cubic SiI₄ [Pa3̄] by BLYP (remark: it relaxed far from the starting structure) → mean atomic volume 269.8 Å3/atom [experimental value: volume = 42.98 Å³/atom (diffraction)]
orthorhombic RbCu₂VS₄ [Ama2] by vdW-DF3-opt2 → cell parameter a 7.293 Å, cell length b 18.012 Å, c-axis length 5.376 Å [experimental value: a = 7.382, b = 18.187, c = 5.413 Å (293 K, diffraction, on the paper's own axes)]
hexagonal RbSc(SeO₃)₂ [P6₃mc], with r2SCAN cell and atomic positions by G0W0@r²SCAN, plus r²SCAN's shift by spin-orbit coupling → calculated bandgap 7.34 eV [experimental value: optical gap = 4.9 eV (298 K, UV-vis diffuse reflectance)]
orthorhombic Ba₂YInSe₅ [Cmc2₁], based on the r²SCAN-rVV10 crystal structure by QSGW with the vertex → calculated bandgap 2.75 eV [experimental value: band gap = 2.31 eV (powder, diffuse reflectance)]
Na2CdGe2Se6 [Cc] by BLYP (remark: it relaxed far from the starting structure) → E_f -0.64 eV atom⁻¹
tetragonal RuIn₃ [P4₂/mnm] by HSEsol → Debye temp. 318 K [experimental value: Debye temperature = 258 K (single crystal, calorimetric, specific heat)]
MoPt2-type VPt₂ by BLYP → mean atomic volume 15.5 Å3/atom [experimental value: volume = 14.39 Å³/atom (diffraction)]
CsCdInTe3 [C2/c], on the r2SCAN+rVV10 structure by r²SCAN0 → calculated min. direct gap 3.00 eV [experimental value: band gap = 1.78 eV (monoclinic)]